Formula, Space group, System, Functional, Remark, Computed band gap [eV], experiment
Ru2Al3, -, "(001) film, about 7 Å thick, with Co for the outermost Al", PW91, -, 0.00, -
GaS, R3m, "sheet, 4 layers", PBE0@PBE, -, 3.09, "GaS (3-layer polytype, R3m): band gap = 2.53 eV (nanostructure, optical)"
ordered Ge₀.₇₅Si₀.₂₅, P6₃mc, -, PW91, doubtful: the gap is so narrow that the bands may be crossed or inverted, 0.10, -
InGaO3, R3c, -, DFT (PBEsol), -, 1.70, "InGaO3 (β-Ga2O3 type, C2/m): band gap = 3.3 eV (approximate)"
B4 magnesium monoxide, -, "(112̄0)-oriented surface, thickness t = 9.9 Å", HSE06 hybrid DFT, -, 4.65, "bulk MgO (phase not stated): band gap = 7.8 eV (bulk value, approximate)"
Mo₃SSe₄Te, Cm, "free-standing 2D crystal, layer number N = 1", DFT-LDA, -, 1.53, -
ordered GaSe₀.₂₅S₀.₇₅, Cm, "free-standing 2D crystal, 3 layers thick", r2SCAN+D3(BJ), -, 2.12, -
spinel Lu₂MgS₄, -, -, DFT (PBEsol), doubtful, 1.84, -
indium oxide chloride, Pmmn, -, r2SCAN+rVV10, -, 2.91, -
ordered Hg₀.₅Zn₀.₅S, R3m, -, HSE06@PBE, -, 1.40, -
Cd2HgSeTe2, P3m1, "(11-20) surface, 4.5 Å film", HSEsol, -, 2.44, -
ordered Ge₀.₅Si₀.₅O₂, P2₁/c, "(010)-oriented surface, thickness t = 6.5 Å", HSE06@PBE, -, 4.88, -
ordered W₀.₅Mo₀.₅Se₂, Pmmn, "free-standing 2D crystal, layer number N = 1", HSE06@PBE, -, 2.04, "W0.5Mo0.5Se2 (monolayer, P63/mmc): optical gap = 1.57 eV (monolayer, 300 K, photoluminescence)"
Na2SeO4, Fddd, "(010) surface, 5.2 Å film", vdW-DF-cx, -, 3.73, -
Bi₃SbSe₂STe₃, Cm, -, PBE+D3, -, 0.33, -
ordered Hf₀.₅Ti₀.₅O₂, P2₁, "(001)-oriented surface, thickness t = 10.1 Å", DFT (PBEsol), -, 2.66, "Hf0.5Ti0.5O2 (orthorhombic, Pbcn): optical gap = 3.42 eV (film, as deposited, indirect allowed transition, XPS Hf:Ti 0.48:0.52, optical absorption)"